Simulation summary

the (10$\bar{1}$0) trigonal Ge2 O6 Zr1 surface (P$\bar{3}$1m, No. 162) (12.7 Å slab) was studied in DFT-r2SCAN, where its surface energy equals 1.7 J/m2.

Within DFT-PBEsol, tetragonal Pd2 Pt9 Ti1 (P4/mmm, No. 123) is found to have a DOS within ~0.4 eV of E$_{F}$ of 1.123 states/eV per atom.

Within DFT-r2SCAN, the (100) tetragonal Ba1 Ge3 Pt1 surface (I4mm, No. 107) (6.8 Å slab) is found to have a surface energy of 0.8 J/m2.

orthorhombic BaNb$_{2}$O$_{6}$ (barium metaniobate) (Pbam, No. 55) was studied in DFT-HSE06, where its calculated widest gap in the density of states around E$_{F}$ equals 4.094 eV and its calculated highest occupied to lowest unoccupied eigenvalue gap equals 4.094 eV. Experimentally, BaNb2O6 (C2221) has a band gap of 3.84 eV (powder, diffuse reflectance).

Within HSEsol, the (10$\bar{1}$0) hexagonal Al3 Hf3 Pd2 Rh1 surface (P$\bar{6}$2m, No. 189) (6.2 Å slab) is found to have a DOS within ~0.2 eV of E$_{F}$ of 0.688 states/eV per atom.

The (0001) surface of Nb3N2 (R-3c) (10.3 Å film) was studied in DFT-r2SCAN, where its avg. NN distance r$_{NN}$ equals 2.077 angstrom, its film thickness (nucleus to nucleus) equals 9.602 angstrom and its smallest interatomic separation equals 1.983 angstrom.

Within SevenNet-0 (machine-learned potential), tetragonal Ag2 Cu6 Ni3 Rh1 (I4mm, No. 107) is found to have a polycrystalline transverse sound velocity of 1.996 km s⁻¹ and a Debye temperature from elastic constants of 286.5 K.

Ni$_\text{Cu}$ in cubic Cu1 Sb1 Sn1 (F$\bar{4}$3m, No. 216) (sublattice concentration 1/8) was studied in DFT-PBEsol (remark: doubtful), where its substitutional energy equals -0.6 eV.

Within DFT (LDA), the (100) tetragonal Ti1 V3 surface (P4/nmm, No. 129) (7.5 Å slab) is found to have a vacuum work function of 3.8 eV.

orthorhombic Ga1 I1 S1 (Pmn2$_{1}$, No. 31) was studied in HSE06+D3(BJ), where its calculated band gap equals 2.0 eV.

ZrNiAuAl (P-3m1) was studied in SevenNet-0 (machine-learned potential), where its lowest zone-center optical phonon frequency (negative if imaginary) equals 65.52 1/cm.

tetragonal Au4 Ca1 Pt2 (I4/mmm, No. 139) was studied in DFT-PBEsol, where its V/N equals 18 A^3/atom.

orthorhombic Co1 V1 Zr1 (Imma, No. 74) was studied in DFT-PBEsol (remark: doubtful: the cell and its end members may not have kept one structure), where its formation energy referenced to the I4/mcm phases of V$_{2}$Co and Zr$_{2}$Co equals -66.74 meV per atom.

tetragonal Ir5 Ru4 V4 (I4/m, No. 87) was studied in DFT-PBEsol, where its DOS within ~0.4 eV of E$_{F}$ equals 0.919 states/eV per atom.

A (010)-oriented surface of orthorhombic SrS$_{3}$ (strontium trisulfide) (Aea2, No. 41) (4.0 Å slab) was studied in HISS, where its VBM depth below vacuum equals 5.6 eV.

Within HSEsol, a (001) film of BaMg2Au (about 13 Å thick (on the ordered crystal's own axes), with In for the outermost Mg) is found to have a DOS within ~0.2 eV of E$_{F}$ of 0.545 states/eV per atom.

Within r2SCAN-L, Pd$_\text{Au}$ in tetragonal Au1 Cu2 Mg1 (I4/mmm, No. 139) (Pd doping level: 11.1%) is found to have a DOS within ~0.4 eV of E$_{F}$ of 0.293 states/eV per atom.

Within SevenNet-0 (machine-learned potential), the (11$\bar{2}$0) rhombohedral Hf2 S3 surface (R$\bar{3}$, No. 148) (12.1 Å slab) is found to have a surface energy of 0.6 J/m2.

Within PBEsol+DMFT, N$_\text{O}$ (next to 2 Ru) in orthorhombic O5 Ru1 W1 (Pmma, No. 51) (sublattice concentration 1/20) is found to have a maximum PM-phase persistent d-shell moment of 0.238 μB and a max. d-shell μ$_{inst}$ of 1.508 μB.

Pb$_\text{Sn}$ in tetragonal Ni1 Sn1 Zr4 (P4/mcc, No. 124) (sublattice concentration 1/4) was studied in DFT-PBEsol, where its DOS within ~0.4 eV of E$_{F}$ equals 1.183 states/eV per atom.

Within DFT-r2SCAN, tetragonal Cu1 Fe2 In1 Se4 (I$\bar{4}$2m, No. 121) is found to have an a-axis lattice constant of 5.682 angstrom and a c-axis lattice parameter of 11.63 angstrom. When Cu1 Fe2 In1 Se4 (I-42m) is measured, a = 5.769, c = 11.495 Å (powder X-ray diffraction).

A thin (101)-oriented layer of Ni1 Ti2 (slab thickness ca. 14 Å, Miller indices {310} in the underlying cubic lattice, Sc substitution at the outermost Ti positions) was studied in DFT-r2SCAN, where its DOS within ~0.2 eV of E$_{F}$ equals 0.857 states/eV per atom.

Within DFT-r2SCAN, neutral Va$_\text{Cu}$ (site 2 of 3) in monoclinic Ca1 Cu12 (C2/m, No. 12) (26-atom supercell, Ca-rich conditions) is found to have a defect formation enthalpy ΔH$_{f}$ of 0.8 eV.

Within BLYP, Ge5SSe3Te (R3m) is found to have a harmonic average of the effective mass of holes over crystal directions of 0.366 m₀.

Within DFT-r2SCAN, neutral C$_\text{i}$ in orthorhombic Ir1 Mg6 (Cmcm, No. 63) (42 atoms/cell) is found to have a maximum host-atom displacement Δr$_{max}$ of 0.146 angstrom.

Within AM05, neutral Va$_\text{Ge}$ (site 2 of 3) in monoclinic C3 Ge3 Si4 Sn2 (Pm, No. 6) (24 atoms/cell) is found to have a DOS within ~0.4 eV of E$_{F}$ of 0.213 states/eV per atom.

the (100) orthorhombic Ge5 Y2 surface (Pmmn, No. 59) (3.9 Å slab) was studied in DFT-HSE06, where its DOS within ~0.2 eV of E$_{F}$ equals 0.212 states/eV per atom.

tetragonal Cd2 Po1 S1 (I$\bar{4}$2d, No. 122) was studied in r2SCAN-L, where its V/N equals 32 A^3/atom.

orthorhombic S1 Sb3 Sc4 (Cmmm, No. 65) was studied in PET-MAD-S 1.6 (machine-learned potential), where its B$_{0}$ equals 69 GPa.

Al$_\text{Si}$ (next to 3 Co, 5 Hf and 1 Si) in monoclinic Co1 Hf3 Si3 (C2/m, No. 12) (sublattice concentration 1/18) was studied in DFT-HSE06, where its DOS within ~0.4 eV of E$_{F}$ equals 0.349 states/eV per atom.

Within DFT-PBEsol, the (10$\bar{1}$0) trigonal Al1 La2 Pd6 surface (P$\bar{3}$m1, No. 164) (14.9 Å slab) is found to have a calculated band gap of 0.0 eV.

Within MACE-MPA-0 (machine-learned potential), PbZrO3 (R3c) is found to have a V/N of 15 A^3/atom. In experiments on PbZrO3 (Pbam), the volume is 14.27 Å³/atom (100 K, diffraction).